Computed values

## Cu₃Sn in Pmmn
GGA-PBE results
V/N: 14.7 Å^3/atom
experiment: volume = 14.05 Å³/atom (diffraction)

## yttrium trialuminide in Fm-3m
r²SCAN results
V/N: 19.8 Å^3/atom

## InPO3 in R3m
PBE+D2 results
remark: doubtful: it includes the strain energy of another functional's geometry
E_f: -1.52 eV per atom

## SnGe₂SiO₈ in Cmmm
GGA-PBEsol results
m_e*: 0.25 m₀

## Sr₂HfPbO₆ in Fm-3m
GGA-PBEsol results
m_e*: 0.32 m₀

## Sn₄Ge₄SeTe₇ in Cm, -0.75% isotropic strain within the (100) plane
r²SCAN results
strain energy E_s: 0.696 meV per atom
average in-plane stress (tensile positive): -0.476 GPa

## 2H-WSe2 in P63/mmc, +3% biaxial strain in the (0001) plane
PET-MAD-S 1.6+D3(BJ) (machine-learned potential) results
remark: without LO-TO splitting
highest Γ-point phonon frequency: 301 cm⁻¹
experiment: unstrained WSe2 (P63/mmc): highest zone-centre phonon = 310 cm⁻¹ (resonant Raman scattering)

## kotoite-type Mg₃B₂O₆, -1.5% isotropic strain within the (010) plane
GGA-PBEsol results
strain energy E_s: 4.636 meV per atom
average in-plane stress (tensile positive): -5.060 GPa

## Ti₂VMoSi₈ in C222, +4.5% shear deformation between [100] and [001]
r²SCAN results
calculated bandgap: 0.00 eV

## barium copper sulfur fluoride in P4/nmm
HSE results
calculated minimum direct energy gap: 2.744 eV
experiment: optical gap = 3.2 eV (at about 300 K)

## InAl₂PAs₂ in I-4m2, pressurized to 0.5 GPa
GGA-PBEsol results
m_h* (harmonic average over directions): 0.205 m₀

## Ba₂SnPbO₆ in P4/mmm
LDA results
remark: doubtful
density of states within about 0.2 eV of the Fermi energy: 0.057 states/eV per atom

## In2GaP2As in Imm2, +0.75% biaxial strain in the (001) plane
WC results
calculated bandgap: 0.29 eV

## Ca2ZnO3 in Immm, +1.2% biaxial strain in the (001) plane
GGA-PBE results
V/N: 13.0 Å^3/atom

## nickel tellurite in Pnma
PBE+U results
E_f: -1.39 eV per atom

## SnGeTe₂ in R3m, -2% isotropic strain within the (0001) plane
PET-MAD-S 1.6 (machine-learned potential) results
strain energy E_s: 4.322 meV per atom
average in-plane stress (tensile positive): -1.114 GPa

## Fe₅Co₄Ni in P4/mmm
RPBE results
remark: doubtful: it includes the strain energy of another functional's geometry
E_f: -0.02 eV per atom

## SrZrIn₃Sn₃ in P4mm
GGA-PBE results
density of states within about 0.2 eV of the Fermi energy: 0.560 states/eV per atom

## InGaAlP₃ in Cm, +0.75% isotropic strain within the (100) plane
HSE06@PBE results
calculated minimum direct energy gap: 2.189 eV

## FeNiB₂ in Amm2, uniaxial strain ε = -1.2% along [010]
LDA results
V/N: 7.5 Å^3/atom

## defect chalcopyrite zinc gallium selenide
SCAN results
calculated bandgap: 1.94 eV
experiment: band gap = 2.2 eV (defect chalcopyrite, 298 K, approximate)

## Ti₂SiO₆ in C2
GGA-PBE results
remark: doubtful
m_h* (harmonic average over directions): 2.148 m₀

## CoAgCu₂ in C2/m, +2% isotropic strain within the (001) plane
EAM (force field) results
strain energy E_s: 1.775 meV per atom
average in-plane stress (tensile positive): 0.978 GPa

## MoSiC₂ in P6₃mc, uniaxial strain ε = -1% along [0001]
GGA-PBEsol results
lattice parameter a: 3.097 Å
c: 11.01 Å
density ρ: 5.375 g cm⁻³
nearest-neighbor distance averaged over all atoms: 1.924 Å
smallest first-neighbour distance of carbon: 1.874 Å
maximum first-shell C–neighbour separation r_max: 2.083 Å